DFT results

Compound  Space group  Case  Theory  Atomic volume [Å^3/atom]  measured
LiMnCuAl  F-43m  -  r2SCAN  13  -
KTl2AlF6  Fm-3m  -  r²SCAN+rVV10  16  -
LiCaTiTaO6  P42/n  -  r2SCAN  11  -
RuB4  P42/nmc  -  HSE06  8  -
AcMgSb2  Pbcm  -  optB86b-vdW  30  -
Ag8Nb9S17F  P63mc  -  r²SCAN+rVV10  19  -
Ba8PtHf7O24  C2/m  no spin  r²SCAN+rVV10  15  -
La2O2Te  I4/mmm  -  r2SCAN  22  volume 22.26 Å³/atom (diffraction)